Simulation summary

compound  symmetry  system  expt.  theory  remark  result
BiCuSe  Pnma  -  -  r2SCAN+rVV10, with faces that a learned potential relaxed and DFT didn't  -  E_f (5 nm NP, from slabs relaxed by MLIP, not DFT) -0.015 eV atom⁻¹
Zr2Fe12P7  P-6  -  volume = 12.00 Å³/atom (diffraction)  DFT (r2SCAN)  -  mean atomic volume 11.7 Å^3/atom
Mg2Al2Po5  C2  -  -  DFT (r2SCAN)  -  mass per unit volume 5.88 g/cm^3; formation energy with respect to competing phases 19 meV/atom; cohesive energy Ec 2.90 eV atom⁻¹
Al2GeS  I-42d  neutral S vacancy (VS), S-rich  -  DFT (r2SCAN)  -  formation enthalpy 4.31 eV
chalcopyrite BeSnAs2  I-42d  -  -  DD-r2SCANH with spin-orbit coupling  -  energy by which the lowest direct gap exceeds the band gap with the DD-r2SCANH functional 0.23 eV
monoclinic KGdW2O8  -  -  -  r2SCAN+U  the magnetic order is undecided  magnetic moment 0.00 μB/atom
Mo2Fe3Si  P6_3/mmc  (11-20)-oriented surface  -  DFT (r2SCAN)  on (11−20), N next to Fe, H to Fe and Mo  r2SCAN NH3* dissociation barrier 0.91 eV; r2SCAN dissociative adsorption energy of NH3 (adjacent fragments) -1.17 eV; energy of the NH3 dissociation transition state with the r2SCAN functional -0.092 eV
Mg2Hg  Pnma  -  -  DFT (r2SCAN)  -  magnetic moment 0.00 μB/atom
Cs3TlBi2  Ibam  -  -  r2SCAN+rVV10  -  mean atomic volume 49.0 Å^3/atom
NaInSe2  R-3m  no spin  -  r2SCAN+rVV10  -  computed band gap 1.47 eV
SrHfZr2N4  R3m  -  -  DFT (r2SCAN)  -  shear elastic modulus 143 GPa; modulus of elasticity 350 GPa
Ca3(PO4)2  R-3m  -  volume = 11.42 Å³/atom (diffraction)  DFT (r2SCAN)  -  mean atomic volume 11.4 Å^3/atom
RbNa(OH)2  I4/mcm  -  -  r2SCAN+rVV10  -  formation energy per atom -1.45 eV atom⁻¹
Sc4V23NiGe24  C2  -  -  DFT (r2SCAN)  -  formation energy per atom -0.45 eV atom⁻¹
BaSi2O5  Pnma  -  density = 3.7 g/cm³ (orthorhombic, 298 K)  r2SCAN+rVV10  -  mass per unit volume 3.83 g/cm^3; formation energy with respect to competing phases -5 meV/atom; cohesive energy Ec 6.48 eV atom⁻¹
PrCu3Ga2  Cmmm  -  -  DFT (r2SCAN)  -  shear elastic modulus 54 GPa; modulus of elasticity 138 GPa
stibnite-type BiSbSe3  -  neutral Sb vacancy (VSb), Sb-rich  -  r2SCAN+rVV10  -  formation enthalpy 2.34 eV
Ni3Ir  Pnma  -  -  DFT (r2SCAN)  -  magnetic moment 0.67 μB/atom
Y2Ta3Ge4  Pnma  -  -  DFT (r2SCAN)  -  mean atomic volume 18.6 Å^3/atom
Ba4SbCl5  Pmn21  (012) surface  -  DFT (r2SCAN)  perhaps lowered by a distortion  E_surf 0.37 J/m²
AcTaO4  Cmc2_1  -  -  DFT (r2SCAN)  -  shear elastic modulus 72 GPa; modulus of elasticity 186 GPa
Hg8Cd7SnO16  C2/m  (120)-oriented surface  -  DFT (r2SCAN)  -  E_surf 0.45 J/m²
K2Sn(OH)6  R-3  -  volume = 10.55 Å³/atom (diffraction)  hybrid DFT (HSE06)  -  mean atomic volume 10.7 Å^3/atom
Ta2Mn3Ge  P63/mmc  -  -  DFT (r2SCAN)  -  largest local moment 2.18 Bohr magnetons; volume magnetization μ0M 0.00 T; abs(P(EF)) 0.00 %; magnetic energy difference ΔE = E_other − EFM (lowest-energy other order) -38 meV per magnetic atom